DFT results

| Formula | Symmetry | Case | Functional | Remark | Result | experiment |
|---|---|---|---|---|---|---|
| Pb4SSe2Te | R3m | R3m order with 10% unlike pairs | SevenNet-l3i5 (machine-learned potential) | - | energy relative to the R3m ordering with 20% unlike pairs 2.498 meV/atom | - |
| TiHgCu2S4 | I-42m | +2.25% uniaxial strain along [100] | PBEsol | doubtful: the gap is so narrow that the bands may be inverted | hole effective mass (harmonic mean over directions) 0.565 m_e | - |
| Al4Cu2NiRh | Amm2 | - | HSE06 | - | theoretical band-gap energy 0.00 eV | - |
| SrGeS2O8 | R-3m | - | MACE-MPA-0 (machine-learned potential) | without LO-TO splitting | ω_max(Γ) 1116 cm-1 | - |
| cubic perovskite potassium trifluoronickelate | - | +1.5% biaxial strain in the (001) plane, other dimensions held | TPSS | - | magnetization M 0.00 μ_B/atom | - |
| Nb3RuMo4 | P4/mmm | - | r2SCAN | - | mass per unit volume 9.767 g/cm3; average nearest-neighbor distance 2.752 angstrom; lattice parameter a 3.190 angstrom; cell length c 12.76 angstrom; Ru-site bond length averaged over the 8 nearest neighbours 2.727 angstrom | - |
| TiLi2N2 | P-3m1 | - | r2SCAN | - | theoretical lowest direct bandgap 1.775 eV | - |
| C28H24N2O4S4 | P-1 | - | r2SCAN+D3(BJ) | doubtful: the cell isn't fully relaxed | average volume per atom 10.1 Å^3/atom | volume = 10.78 Å³/atom (296 K, diffraction) |
| V2NbTiN4 | P4/mmm | +1% biaxial strain in the (110) plane | r2SCAN | - | (110) out-of-plane strain -0.558 % | - |
| PH4Br | P4/nmm | - | r2SCAN+D3(BJ) | - | hole effective mass (harmonic mean over directions) 2.563 m_e | - |
| MoMn5Si2 | P-4m2 | - | r2SCAN | doubtful | R at 589 nm 59.12 %; index of refraction n for 589 nm light 3.660; extinction coefficient κ (λ = 589 nm) 3.754; index of refraction n for 193 nm light 1.619; extinction coefficient κ (λ = 193 nm) 2.154 | - |
| MgEu2H6 | P-3m1 | - | PBEsol+U+SOC | - | magnetization M 1.55 μ_B/atom | - |